{"formula": "Ga4TeSeS2", "sg": "P3m1", "case": "-3% biaxial strain in the (0001) plane", "xc": "PET-MAD-S 1.6+D3(BJ) (machine-learned potential)", "average volume per atom [Å³/atom]": 23.1}
{"formula": "CuLaOS", "sg": "#129", "case": "-1% biaxial strain in the (001) plane", "xc": "DFT-PBEsol", "average volume per atom [Å³/atom]": 16.1, "measured": "unstrained CuLaOS (P4/nmm): volume = 17.00 Å³/atom (diffraction)"}
{"formula": "Al6WTa", "sg": "#123", "xc": "r2SCAN+SOC", "average volume per atom [Å³/atom]": 15.3}
{"formula": "Al2GaInSe6", "sg": "#146", "xc": "DFT-PBE", "remark": "doubtful: it includes the strain energy of another functional's geometry", "E_form [eV/atom]": -0.59}
{"formula": "TiGeSi", "sg": "C2/c", "case": "+0.8% biaxial strain in the (001) plane", "xc": "DFT-PBEsol", "distance from Si to its farthest first-shell neighbor [Å]": 2.845, "ε⊥ (normal to the (001) plane) [%]": -0.238}
{"formula": "ScGe2TaO6", "sg": "#225", "case": "at 8 GPa", "xc": "PW91", "computed band gap Eg [eV]": 1.73}
{"formula": "CrN", "sg": "#139", "case": "-1.6% uniaxial strain along [110]", "xc": "DFT-PBE", "lattice parameter a [Å]": 2.913, "c-axis lattice parameter [Å]": 4.127, "theoretical density [g/cm3]": 6.259, "average nearest-neighbor distance [Å]": 2.040, "shortest Cr nearest-neighbour distance [Å]": 2.040, "distance from Cr to its farthest first-shell neighbor [Å]": 2.080, "measured": "unstrained CrN (cubic, Fm-3m): density = 6.14 g/cm³ (theoretical)"}
{"formula": "ScLaO3", "sg": "#156", "xc": "DFT (r2SCAN)", "effective mass of electrons [mₑ]": 0.97}
{"formula": "Cu2Be", "sg": "#227", "xc": "DFT-PBE", "density of electronic states g(E) within roughly 0.2 eV on either side of the Fermi level [states/eV per atom]": 0.490}
{"formula": "WSSe", "sg": "#164", "case": "+2% uniaxial strain along [11-20]", "xc": "GFN1-xTB (tight binding)", "average volume per atom [Å³/atom]": 18.2}
{"formula": "Ge2InSbTe5", "sg": "P3m1", "case": "+1.6% uniaxial strain along [1-100]", "xc": "r2SCAN+rVV10", "computed band gap Eg [eV]": 0.00}
{"formula": "Mo2WTaSe8", "sg": "#25", "case": "+1% biaxial strain in the (010) plane", "xc": "GFN1-xTB (tight binding)", "average volume per atom [Å³/atom]": 19.4}